formula	symmetry	case	functional	result	measured
Ir3Pt2Al5	No. 123	(001)-plane biaxial strain: +2%	vdW-DF-C09	DOS within ~0.2 eV of EF 0.282 states/eV per atom	-
epsilon carbide (Fe3C)	-	(0001)-plane biaxial strain: -2.25%	PET-OMat-S (machine-learned potential)	average volume per atom 9.9 Å^3/atom	unstrained Fe3C (Pnma): volume 9.69 Å³/atom (240 K, diffraction)